Simulation summary

DFT (PBE) gives antiperovskite AlLa₃C (biaxial ε∥ = -3%, (001) plane) (remark: doubtful: the k-mesh, or the interpolation on it, may be too coarse) a density of states within about 0.2 eV of the Fermi level of 0.747 states/eV per atom.
SevenNet-0 (machine-learned potential) predicts that the iron manganese fluoride FeMnF₄ (Cmmm, #65) has a shear modulus (Hill average) of 21.67 GPa and a Young's modulus (Hill average) of 59.63 GPa.
PET-OMAD-S (machine-learned potential) predicts that hexagonal-diamond Ge (remark: without LO-TO splitting) has a top optical phonon of 285 cm-1. In experiments on it, the highest zone-centre phonon is 299 cm⁻¹ (4-layer polytype, powder, Raman).
MACE-MPA-0 (machine-learned potential) predicts that GaRbOSe (Pmm2, #25) has an energy of formation of -1.22 eV/atom.